DFT results

* In₈Sn₃(100) slab (space group C2/m, monoclinic), 10.2 Å film: HSE12 calculated band gap 0.00 eV
* Sr₂ZrSnO₆(010) slab (space group P2₁/c, monoclinic), 8.7 Å film: SG4 calculated band gap 2.62 eV
* La₃Cu (space group P4/mmm, tetragonal): hybrid DFT (HSE06) calculated band gap 0.00 eV
* CaAlSiN₃(100) slab (space group P2₁, monoclinic), 4.9 Å film: hybrid DFT (HSE06) calculated band gap 2.80 eV; vs lab value: bulk CaAlSiN3 (alloy, Cmc21): band gap = 5.0 eV
* Al2SbP (space group I-42d): DFT (LDA) calculated band gap 0.66 eV
* KCl₂(010) slab (space group C2/m, monoclinic), 8.6 Å film: HSE12 calculated band gap 3.99 eV
* Hf₅Ga(010) slab (space group Cmmm, orthorhombic), 6.5 Å film: hybrid DFT (HSE06) calculated band gap 0.00 eV
* La₆In₂Sb(101̄0) slab (space group P6̄2m, hexagonal), 15.1 Å film: hybrid DFT (HSE06) calculated band gap 0.00 eV